Formula & Symmetry & Case & Functional & Remark & Result & experimental value \\
\hline
MgLaCu2Sb2 & P-3m1 & - & r2SCAN meta-GGA & - & formation energy from the elements -0.56 eV per atom & - \\
CdTa$_2$ & I4/mmm, no. 139 & - & HSE06 hybrid DFT & - & calculated bandgap 0.00 eV & - \\
C$_{28}$H$_{12}$F$_4$N$_4$O$_2$S$_2$ & P-1, no. 2 & - & r²SCAN+D4 & doubtful & electron effective mass 1.88 m_e & - \\
MnP-type NiSi & Pnma, no. 62 & - & r2SCAN meta-GGA & - & a 5.091 Å; b lattice parameter 3.357 Å; lattice parameter c 5.567 Å; mass density 6.058 g/cm3; average distance from each atom to its closest neighbor 2.264 Å; shortest Ni nearest-neighbour distance 2.264 Å & a = 5.186, b = 3.331 Å (orthorhombic Pnma, Pnma setting, powder XRD, on the paper's own axes), density = 5.97 g/cm³ (orthorhombic, calculated from X-ray lattice constants) \\
CoMn3 & P4/nmm & - & BEEF-vdW & doubtful: it includes the strain energy of another functional's geometry & formation energy from the elements 0.11 eV per atom & - \\
GeIr$_4$La$_2$Si$_3$ & P-4m2, no. 115 & under biaxial strain of -2.4% in the (001) plane & r2SCAN meta-GGA & - & a 4.127 Å; lattice parameter c 10.24 Å; mass density 11.46 g/cm3; average distance from each atom to its closest neighbor 2.587 Å; shortest Si nearest-neighbour distance 2.430 Å; distance from silicon to the furthest atom in its first coordination sphere 2.479 Å & - \\
Al$_2$Au$_2$Cd$_2$Sr & R-3m, no. 166 & - & DFT (PBEsol) & - & D(E) averaged from about 0.2 eV below to about 0.2 eV above E$_F$ 0.413 states/eV per atom & - \\
BiGeSbSe$_4$ & Pm, no. 6 & ordered, space group Pm, 67% unlike pairs & HLE17 & - & calculated bandgap 0.34 eV & - \\
Cu$_3$Sn & P6$_3$/mmc, no. 194 & under biaxial strain of -2.4% in the (11-20) plane & r2SCAN meta-GGA & - & (11-20) out-of-plane strain 3.085 % & - \\
2H-Si & - & under biaxial strain of -3.6% in the (11-20) plane & HSE06 hybrid DFT & doubtful: the gap is so narrow that the bands may be crossed or inverted & calculated smallest direct gap 1.152 eV & unstrained Si (diamond, Fd-3m): smallest direct gap = 3.3 eV (300 K) \\
As$_2$In$_5$N$_2$Sb & R3m, no. 160 & - & DFT (PBEsol) & - & mean atomic volume 23.7 Å³/atom & - \\
LaO$_3$Y & R-3, no. 148 & under biaxial strain of -1.5% in the (11-20) plane & TASK & - & calculated bandgap 5.74 eV & - \\